DFT results

crystal, symmetry, system, theory, remark, maximum zone-center phonon frequency (no LO-TO splitting) [cm⁻¹], experiment
tetragonal GaZnScHf, I-4m2, using the HfTiZnGa cell parameters, PBEsol, without LO-TO splitting, 280, -
tetragonal AlLiO2, I-42d, -, PBEsol, without LO-TO splitting, 759, -
rhombohedral MnCaF6, R-3m, using the SrMnF6 cell parameters, PET-OMat-S (machine-learned potential), without LO-TO splitting, 559, -
In3AlAs2Bi2, P3m1, on the lattice of In3AlAs2Sb2, r2SCAN, without LO-TO splitting, 340, -
cubic IrNb3, Pm-3n, +1% biaxial (001) strain at constant perpendicular cell length, r2SCAN, without LO-TO splitting, 298, -
orthorhombic GaInS3, Cmc21, -, rVV10, without LO-TO splitting, 360, -
monoclinic GaAlIn4P2As4, Cm, "(001) biaxial strain, ε = +0.75%", HSE06, without LO-TO splitting, 354, -
orthorhombic TaZrCo4Si4, Cmmm, +1.6% biaxial (001) strain at constant perpendicular cell length, r2SCAN, without LO-TO splitting, 513, -
Ba2CuO3, Immm, -0.75% biaxial strain in the (001) plane, PBEsol, without LO-TO splitting, 460, -
alpha-V2O5, -, +3% biaxial (100) strain at constant perpendicular cell length, r2SCAN, without LO-TO splitting, 1057, "unstrained V2O5 (layered V2O5 (PDF 41-1426), Pmmn): highest zone-centre phonon 996 cm⁻¹ (powder, operando Raman spectroscopy)"
orthorhombic PdS2F, C2221, -, HSE06, without LO-TO splitting, 622, -
rhombohedral Ir4Sb4Se3S, R3, using the Ir4Bi4Se3S cell parameters, r2SCAN, without LO-TO splitting, 304, -
In2Ga2AsP3, P3m1, -, GFN1-xTB (tight binding), without LO-TO splitting, 360, -
trigonal Pt3Ti2ZrSi3, P3m1, -, r2SCAN, without LO-TO splitting, 335, -
tetragonal Hf4AlN4, I4/m, at p = 4 GPa, PBEsol, without LO-TO splitting, 578, -
hcp Al, -, +1.6% [0001] uniaxial strain, SevenNet-0 (machine-learned potential), without LO-TO splitting, 220, -
rhombohedral Zn2STe, R3m, -, Stillinger-Weber (force field), without LO-TO splitting, 438, -
hexagonal CoB2, P63/mmc, using the RuB2 cell parameters, PET-MAD-S 1.6 (machine-learned potential), without LO-TO splitting, 600, -
In4GaAs5, I-4, -, r2SCAN, without LO-TO splitting, 241, "In0.8Ga0.2As (alloy, F-43m): highest zone-centre phonon 250 cm⁻¹ (far-infrared reflectivity)"
rhombohedral Al4InN2P3, R3m, -, PBEsol, without LO-TO splitting, 702, -
cubic InGaYLa, F-43m, -, HSE06, without LO-TO splitting, 134, -
cubic ZnCo2Nb, Fm-3m, "(001) biaxial strain, ε = +1.2%", PET-OMat-S (machine-learned potential), without LO-TO splitting, 221, -
monoclinic PbSi3C3Sn, Pm, -, r2SCAN, without LO-TO splitting, 870, -
FePt2Cu, P4/mmm, -, PBEsol, without LO-TO splitting, 264, -